At the DD-RSH-CAM level, a neutral Rb interstitial in Rb3NbSe3Te (R3m) (32-atom cell) shows a theoretical width of the largest electronic gap close to EF of 1.687 eV, a theoretical HOMO-LUMO energy gap ΔEHL of 1.247 eV, a total magnetic moment per cell of 1 μB and a maximum site-projected spin moment of 0.650 μB.
According to HSE06 hybrid DFT, ordered Ga0.625Al0.375As (R3m) has a theoretical width of the largest electronic gap close to EF of 1.637 eV and a theoretical HOMO-LUMO energy gap ΔEHL of 1.637 eV.
According to HSE06 hybrid DFT, LaGaSe2 (C2) has a theoretical width of the largest electronic gap close to EF of 0.507 eV and a theoretical HOMO-LUMO energy gap ΔEHL of 0.507 eV.
According to DFT (PBEsol), Te substituting for S in SrLa2S2F4 (I4/mmm) (1 in 8) has a theoretical width of the largest electronic gap close to EF of 1.381 eV and a theoretical HOMO-LUMO energy gap ΔEHL of 1.381 eV.
According to HSE06 hybrid DFT, Si substituting for Sb in a sheet of Bi4Sb2SeTe8 (1 in 4) has a theoretical width of the largest electronic gap close to EF of 0.578 eV and a theoretical HOMO-LUMO energy gap ΔEHL of 0.000 eV.
At the DD-r²SCANH level, the neutral Al vacancy (site 2 of 2) in LaFeAl2O6 (R3) (40-atom cell) (remark: not the ground state) shows a theoretical width of the largest electronic gap close to EF of 1.988 eV, a theoretical HOMO-LUMO energy gap ΔEHL of 1.988 eV, a total magnetic moment per cell of 17 μB and a maximum site-projected spin moment of 4.168 μB.
According to HSE06 hybrid DFT, S at the Se position in MgSeO4 (magnesium selenate) (I-4) (1 in 8) has a theoretical width of the largest electronic gap close to EF of 6.145 eV and a theoretical HOMO-LUMO energy gap ΔEHL of 6.145 eV.
At the HSE06 hybrid DFT level, Zn substituting for Ge (4-fold site) in Al6Ge5 (R-3c) (1 in 30) (remark: doubtful) shows a theoretical width of the largest electronic gap close to EF of 0.279 eV.
According to DFT (PBEsol), InGa6P2As5 (Imm2) has a theoretical width of the largest electronic gap close to EF of 0.480 eV and a theoretical HOMO-LUMO energy gap ΔEHL of 0.480 eV.
According to LDA+U, Y at the Sc position in ScVO4 (scandium vanadate) (C2/c) (1 in 4) has a theoretical width of the largest electronic gap close to EF of 2.599 eV and a theoretical HOMO-LUMO energy gap ΔEHL of 2.599 eV. In the lab, undoped ScVO4 (I41/amd) shows an optical gap of 3.49 eV (77 K, lowest band of the luminescence excitation spectrum).
At the r²SCAN0 level, the neutral Se vacancy (site 1 of 2) in ordered Mg0.125Cd0.875Se0.375Te0.625 (Cm) (32-atom cell) shows a theoretical width of the largest electronic gap close to EF of 2.431 eV and a theoretical HOMO-LUMO energy gap ΔEHL of 2.431 eV.
At the r2SCAN meta-GGA level, Cs at the Rb position in RbNa2Au3Bi2 (R-3m) (1 in 4) shows a theoretical width of the largest electronic gap close to EF of 0.298 eV and a theoretical HOMO-LUMO energy gap ΔEHL of 0.298 eV.
According to MS0, Hf at the Sc position in YScIn2N4 (C2/m) (1 in 4) has a theoretical width of the largest electronic gap close to EF of 1.401 eV and a theoretical HOMO-LUMO energy gap ΔEHL of 0.000 eV.
According to HSE06 hybrid DFT, BeHg3S4 (P1) has a theoretical width of the largest electronic gap close to EF of 1.144 eV and a theoretical HOMO-LUMO energy gap ΔEHL of 1.144 eV.
According to r²SCAN+D3(BJ), ZrSnPtS6 (P3m1) has a theoretical width of the largest electronic gap close to EF of 0.862 eV and a theoretical HOMO-LUMO energy gap ΔEHL of 0.862 eV.
According to sX-LDA, Ga substituting for Mn in CsLiMnTe2 (I-4m2) (1 in 5) (remark: not the ground state) has a theoretical width of the largest electronic gap close to EF of 1.185 eV, a theoretical HOMO-LUMO energy gap ΔEHL of 0.345 eV, a total magnetic moment per cell of 19 μB and a maximum site-projected spin moment of 4.692 μB.